formula	symmetry	case	functional	remark	result	experiment
ZnP2O6 (zinc metaphosphate)	#15	(001) surface plane, 4.7 Å thin film	PBE0@PBE	-	calculated electronic band gap 5.41 eV	-
ZrSnGeSiO8	P-1	-	PBEsol	-	ρ_calc 5.839 g/cm^3; average nearest-neighbor distance ⟨dNN⟩ 1.858 angstrom; a 4.607 angstrom; length of lattice vector b 5.387 angstrom; c-axis lattice parameter 5.392 angstrom; mean interatomic distance between germanium and its 6 nearest neighbouring atoms 1.922 angstrom	-
ordered Hf0.8Zr0.2Se2	#12	atomically thin sheet, 2-layer	PBE+D3(BJ)	doubtful	me* 0.33 m0	-
chalcopyrite magnesium silicon nitride (110)	-	6.5 Å thin film	HSE06@PBE	-	calculated direct band gap 3.890 eV	MgSiN2 (Pna21): smallest direct gap 6.35 eV (film, optical transmittance)